Computed values

crystal & symmetry & system & functional & remark & cell volume per atom [Å³ per atom] & observed \\
\hline
Pd2Te2SeS & Pm & - & PBE & - & 22 & - \\
WNbO$_{4}$ & Cmmm & at 4 GPa & PBEsol & - & 11 & - \\
hexagonal Gd$_{2}$O$_{3}$ & P$\bar{3}$m1 & - & MACE-MPA-0 (machine-learned potential) & - & 14 & Gd2O3 (Ia-3): volume 15.80 Å³/atom (293 K, diffraction) \\
TiCoTlO$_{4}$ & Pnma & - & PBE+U & - & 14 & - \\
Ga$_{2}$AsN & P$\bar{4}$m2 & - & r2SCAN+D3(BJ) & - & 16 & - \\
Zr$_{2}$SnSrO$_{6}$ & Pmm2 & - & PBE & - & 15 & - \\
NiGe$_{2}$ & Cmce & - & PBEsol & - & 15 & - \\
Bi$_{2}$Mn$_{2}$Ba & I4/mmm & - & MACE-MPA-0 (machine-learned potential) & not the ground state & 28 & - \\
ordered Hf$_{0.5}$Zr$_{0.5}$Se$_{2}$ & R$\bar{3}$m & - & r2SCAN & - & 22 & - \\
InAlPSb & P3m1 & -1% biaxial strain in the (10-10) plane & PET-OMat-S (machine-learned potential) & - & 28 & - \\
ordered MgSn$_{0.5}$Si$_{0.5}$O$_{3}$ & R3 & +0.75% biaxial strain in the (10-10) plane & rigid-ion Morse (force field) & - & 10 & - \\
YRu2VO7 & C2/c & - & PBE+U & - & 11 & - \\